{"compound": "Au1 La1 Se2", "space_group": "Pnnm, orthorhombic", "system": "at the lattice parameters of LaAuS2", "method": "MN15-L", "calculated E_g (direct) [eV]": 1.670}
{"compound": "C2 Fe1 Li1 O6", "space_group": "R-3, rhombohedral", "method": "GGA-PBEsol", "remark": "not the ground state; without LO-TO splitting", "highest Γ-point phonon frequency [cm⁻¹]": 1383}
{"compound": "Se6 Sn1 Ti1 Zr1", "space_group": "P3m1, trigonal", "method": "MACE-MPA-0 (machine-learned potential)", "remark": "doubtful: it includes the strain energy of another functional's geometry", "E_form [eV atom⁻¹]": -0.90}
{"compound": "C5 Hf1 Si4", "space_group": "R3m, rhombohedral", "method": "GFN1-xTB (tight binding)", "remark": "doubtful", "electron effective mass m* [mₑ]": 3.08}
{"compound": "Ge2 Pb1 Se2 Te1", "space_group": "P3m1, trigonal", "method": "DFT-LDA", "hole effective mass (harmonic mean over directions) [mₑ]": 0.094}
{"compound": "CaO (calcium oxide)", "space_group": "Pm-3m, cubic", "system": "at a pressure of 2 GPa", "experiment": "CaO (Fm-3m) at ambient pressure: volume 13.92 Å³/atom (298 K, diffraction)", "method": "SCAN+rVV10", "volume [Å³/atom]": 12.0}
{"compound": "Au5Al2", "space_group": "C2/c", "method": "GGA-PBEsol", "remark": "doubtful: two programs disagree under PBEsol", "n(193 nm)": 1.591}
{"compound": "Cl1 Co1 O3 Sr2", "space_group": "P4/nmm, tetragonal", "system": "spin polarisation off", "method": "HISS", "calculated E_g (direct) [eV]": 3.576, "ΔE vs. the FM-initialized calculation [meV per Co atom]": -265.5}